DFT results

post-perovskite MgGeO$_3$ [Cmcm] / DSH / theoretical electronic band gap: 6.06 eV [experiment: MgGeO3 (Pbca): optical gap 5.68 eV (polycrystal, 295 K, diffuse reflectance)]
Au$_4$V [I4/mmm], (001)-plane biaxial strain: +3% / LDA / theoretical electronic band gap: 0.00 eV
InCuPd$_2$ [P4/mmm] / vdW-DF3-opt2 / density of electronic states g(E) within roughly 0.2 eV on either side of the Fermi level: 0.222 states/eV per atom / average Fermi velocity: 6.336 10⁵ m/s / polarization-averaged intraband plasma energy: 4.824 eV / in-plane Drude plasma frequency: 4.227 eV / c-axis Drude plasma frequency: 5.839 eV / ⟨ρλ⟩ (orientational average): 18.04 10⁻¹⁶ Ω m²
Si$_4$C$_3$Ge [P$\bar{4}$3m], (001)-plane biaxial strain: -1.5% / r2SCAN / total energy per atom referenced to zero strain: 5.957 meV per atom / avg. in-plane stress (+ = tension): -5.099 GPa